C4H10N8O6Sr (P-1): theory against experiment

Volume: calculated: r2SCAN+rVV10 9.3 Å³/atom | experiment: 9.76 Å³/atom (153 K, diffraction)